Calculated properties

Q: What does MACE-MPA-0 (machine-learned potential) give for Mg₂Zn₂S₃Te (P3m1)?
A: The average volume per atom is 24.1 Å3/atom.

Task: estimate the PBEsol result for PdCuIn₂ (P-3m1).
Answer: average volume per atom 19.1 Å3/atom

Q: What does PET-MAD-S 1.6+D3(BJ) (machine-learned potential) give for FrTl2NbS4 (I-42m)?
A: The average volume per atom is 31.4 Å3/atom.

Q: What does PET-MAD-S 1.6 (machine-learned potential) give for Hf₂ZrVN₄ (Pmm2)?
A: The average volume per atom is 11.0 Å3/atom.

Q: What does r2SCAN give for CaHfGa (P4/nmm)?
A: The average volume per atom is 25.1 Å3/atom.

As measured, CuTe (Pmmn) has a volume of 21.37 Å³/atom (diffraction).
Q: What does rVV10 give for orthorhombic CuTe?
A: The average volume per atom is 23.6 Å3/atom.

Task: estimate the HSE06 result for BaSrBiI (R3m).
Answer: average volume per atom 44.5 Å3/atom

Task: estimate the PBEsol result for MoW3Ge8 (Immm).
Answer: average volume per atom 14.9 Å3/atom

Q: What does vdW-DF3-opt1 give for K₂AgF₃ (Immm)?
A: The average volume per atom is 16.8 Å3/atom.

Q: What does r2SCAN give for LuScAl₄S₈ (C2/m)?
A: The average volume per atom is 19.6 Å3/atom.

Task: estimate the LDA result for 1T-HfSe₂ (P-3m1).
Answer: average volume per atom 23.1 Å3/atom

Q: What does PBEsol give for LaRu2GeP (I4mm) (+1% biaxial strain in the (001) plane)?
A: The average volume per atom is 17.6 Å3/atom.